{"compound": "Bi2Cs3Br9", "space_group": "P-3m1, No. 164", "system": "+1.5% biaxial strain in the (0001) plane", "method": "HSE06 hybrid DFT", "a [Å]": 8.272, "cell length c [Å]": 9.918, "density ρ [g/cc]": 4.339, "nearest-neighbor distance averaged over all atoms [Å]": 3.070, "d_min(Br–first shell) [Å]": 2.729, "maximum first-shell Br–neighbour separation r_max [Å]": 3.012, "expt.": "unstrained Bi2Cs3Br9 (P-3m1): a = 7.98, c = 9.87 Å (powder X-ray diffraction), density = 4.65 g/cm³"}
{"compound": "ZnTi4C2P", "space_group": "P-6m2, No. 187", "method": "GGA-PBEsol", "electronic density of states near the Fermi level (within about 0.2 eV) [states/eV per atom]": 0.671, "arithmetic mean of the Voigt and Reuss shear moduli [GPa]": 76.81, "isotropic Young's modulus in the Voigt–Reuss–Hill (VRH) scheme [GPa]": 197.1, "elastic stiffness coefficient c11 [GPa]": 264.4, "elastic stiffness coefficient c12 [GPa]": 100.9, "elastic stiffness coefficient c13 [GPa]": 93.53}
{"compound": "TlRhNbLi", "space_group": "F-43m, No. 216", "method": "WC", "orientationally averaged effective hole mass (harmonic average) [m_0]": 0.306}
{"compound": "Heusler AlNi2Ta", "system": "on the lattice of HfNi2Al", "method": "DFT-LDA", "electronic density of states near the Fermi level (within about 0.2 eV) [states/eV per atom]": 0.619, "Fermi velocity averaged over the Fermi surface [10⁵ m/s]": 3.415, "maximum local spin moment [Bohr magnetons]": 0.000}
{"compound": "TiTe", "space_group": "I41md, No. 109", "method": "r2SCAN meta-GGA", "remark": "without LO-TO splitting", "ω_max(Γ) [1/cm]": 246}
{"compound": "SiGeO4", "space_group": "Cc, No. 9", "method": "HSE06 hybrid DFT", "atomic volume [A^3/atom]": 16}
{"compound": "CdAsP", "space_group": "I212121", "method": "PET-OMAD-S (machine-learned potential)", "remark": "without LO-TO splitting", "ω_max(Γ) [1/cm]": 359}
{"compound": "TaW2Si6", "space_group": "Fmmm, No. 69", "method": "PET-OMAD-S (machine-learned potential)", "lowest optical phonon frequency at Γ (imaginary shown as negative) [1/cm]": 134.4}
{"compound": "GaAl2BP4", "space_group": "Pmm2", "system": "at 4.5 GPa", "method": "r2SCAN meta-GGA", "calculated minimum direct band gap [eV]": 1.151}
{"compound": "BiIn2Ca", "space_group": "C2/m, No. 12", "method": "HSE06 hybrid DFT", "calculated band-gap energy [eV]": 0.0}
{"compound": "AlYGe", "space_group": "P-6m2, No. 187", "method": "r²SCAN+D3(BJ)-ATM", "atomic volume [A^3/atom]": 20, "expt.": "AlYGe (Cmcm): volume = 20.31 Å³/atom (diffraction)"}
{"compound": "arsenopyrite (FeAsS)", "method": "r2SCAN meta-GGA", "atomic volume [A^3/atom]": 14, "expt.": "volume = 14.62 Å³/atom (diffraction)"}